Calculated properties

formula, symmetry, case, theory, remark, result, lab value
Zr2Pt2GaSb, I-42d, -, r²SCAN, -, mean atomic volume 20.7 Å³ per atom, -
Zr2As, I4/mmm, at 4 GPa, GGA-PBEsol, -, calculated bandgap 0.00 eV, -
B3N2P, Imm2, +3.6% biaxial strain in the (100) plane, evGW0@r2SCAN, -, calculated smallest valence-to-conduction band gap at the same k-point 1.441 eV, -
AlSiP, P3m1, -, PET-MAD-S 1.6 (machine-learned potential), -, formation energy from the elements -0.43 eV/atom, -
Be2Cd2ZnTe5, R3m, -, PET-OMat-S+D3(BJ) (machine-learned potential), without LO-TO splitting, top zone-centre optical mode 487 cm⁻¹, -
BeZn3Te4, P-4m2, +2.4% biaxial strain in the (100) plane, GGA-PBEsol, -, strain energy 9.704 meV per atom; direction-averaged in-plane stress σip (positive for tension) 2.400 GPa, -
CoSnO2, P63/mmc, -, LDA, -, formation energy from the elements -1.20 eV/atom, -
BaSrSe2O6, R-3, +1.5% uniaxial strain along [1-100], HSE06+BSE, -, ground-state direct-exciton binding energy 1.294 eV; E_opt (first bright exciton) 4.543 eV; refractive index at 589 nm including excitonic effects 1.895, -
Al2AsPSe8, C2, -, r2SCAN+D3(BJ), doubtful: it relaxed to a cell whose proportions differ from the given one's by over 8%, S-wave velocity of the polycrystalline material 1.487 km/s; Debye characteristic temperature from elastic data 164.5 K, -
W2RhCuAl8, P312, -, r²SCAN, -, electrical resistivity at 300 K 87.4 micro-ohm cm, -
Hf4CB3, P4/mmm, -, r²SCAN, -, density ρ 11.57 g/cm^3; ⟨dNN⟩ 2.348 Å; a-axis length 3.378 Å; c-axis lattice parameter 9.535 Å; ⟨d⟩ from the B site to its 6 NNs 2.398 Å, -
gamma-InSe, R3m, at 6 GPa, r2SCAN+D3(BJ), -, "frequency of the lowest Γ-point optical mode (negative values denote imaginary frequencies) 44.32 cm⁻¹; average lattice thermal conductivity at 300 K 7.842 W/(m·K); basal-plane (⊥ c) lattice thermal conductivity at T = 300 K 8.725 W/(m·K); κph ∥ c at 300 K 6.075 W/(m·K); mean phonon thermal conductivity κph at 300 K, excluding phonon-isotope scattering 7.979 W/(m·K)", "InSe (γ, R3m) at ambient pressure: thermal conductivity 8.5 W/(m K) (in the basal plane), thermal conductivity 0.76 W/(m K) (along c)"
LuInO2F2, Pc, -, r²SCAN, -, mean atomic volume 13.0 Å³ per atom, -
ordered Si0.5Ge0.25Sn0.25, Cm, -, r2SCAN+SOC, doubtful: the gap is so narrow that the bands may be crossed or inverted, calculated bandgap 0.02 eV, -
CdPb3S4, Pm-3m, -, GGA-PBEsol, -, S-wave velocity of the polycrystalline material 2.072 km/s; Debye characteristic temperature from elastic data 237.6 K, -
YAl, Cmcm, -, GGA-PBEsol, -, density ρ 4.037 g/cm^3; ⟨dNN⟩ 2.883 Å; a-axis length 3.733 Å; unit cell dimension b 11.56 Å; c-axis lattice parameter 4.416 Å; ⟨d⟩ from the Al site to its 2 NNs 2.707 Å, "density 3.921 g/cm³ (X-ray density), a = 3.884, b = 11.522, c = 4.385 Å (on the paper's own axes)"